crystal	space group	case	theory	result	measured
ZnBeS2	I-42d, #122	temperature: 300, bands: hse06, carriers: holes, doping: 19	phonons at Γ and the response to a field (r2SCAN)	relative permittivity ε_r (static, AMSET input) 8.0; effective polar phonon energy 49 meV	-
BaTe3	P-42_1m, #113	-	optB86b-vdW	calculated energy band gap 0.76 eV	-
chalcopyrite InGaP2	I-42d, #122	-	r2SCAN with spin-orbit coupling	r2SCAN valence-band split-off energy 0.091 eV; VBM spin splitting (r2SCAN) 0.000 meV; r2SCAN Rashba coefficient α_R at the valence band maximum 0.03 eV Å; r²SCAN spin-splitting energy ΔE at the CBM 0.000 meV; r²SCAN conduction-band-edge Rashba constant 0.00 eV Å	-
Rb2Zn3Te2Se2	C2, #5	-	HSE06	calculated energy band gap 2.06 eV	-
PtNbNBr4	C2, #5	-	r2SCAN+rVV10	calculated smallest valence-to-conduction band separation at the same k-point 0.62 eV	-
Pb2GeBr6	P31m, #157	-	r2SCAN+rVV10	density ρ 5.73 g/cm3; energy above the lowest-energy combination of other phases 28 meV/atom; crystal binding energy relative to isolated atoms 2.97 eV atom⁻¹	-
PbI2	P2_1/m, #11	-	HSE06	calculated smallest valence-to-conduction band separation at the same k-point 3.01 eV	PbI2 (P-3m1): band gap 2.32 eV (298 K, direct)
α-RbN3	I4/mcm	-	r2SCAN+rVV10	maximum zone-center phonon frequency without the nonanalytic correction 2104 cm^-1; absolute Raman efficiency of the dominant line in the 120–400 cm⁻¹ window 394.5 10⁻⁹ per cm and steradian; combined scattering efficiency of all Raman peaks from 120 to 400 cm⁻¹ (longitudinal optical phonons omitted) 773.1 10⁻⁹ per cm and steradian; Raman area ratio A_peak/A_total (strongest peak within 120–400 cm⁻¹ over full spectrum) 39 %	highest zone-centre phonon 2008 cm⁻¹ (infrared)
Pt2Te3	R-3m, #166	-	r2SCAN+rVV10	ΔE_f -0.41 eV atom⁻¹	-
UBe16C9	R-3m, #166	wavelength: 633, thickness: 10	r²SCAN	integrated solar absorptance A_sol of an optically flat surface 68 %; visible light transmission (VLT) at 10 nm film thickness 57 %; width of the photon-energy range with indefinite permittivity 0.00 eV; ΔR between polarizations at 633 nm 3 points	-
Ba4Pd3Si5	Pmm2, #25	-	r²SCAN	density ρ 5.46 g/cm3; energy above the lowest-energy combination of other phases 175 meV/atom; crystal binding energy relative to isolated atoms 4.20 eV atom⁻¹; DOS at E_F 0.69 per eV per atom	-
beta-NiGa	-	compare: structure	RPBE against the same structure	ΔE (RPBE) relative to the lower-lying structure in the trial report 54 meV/atom	-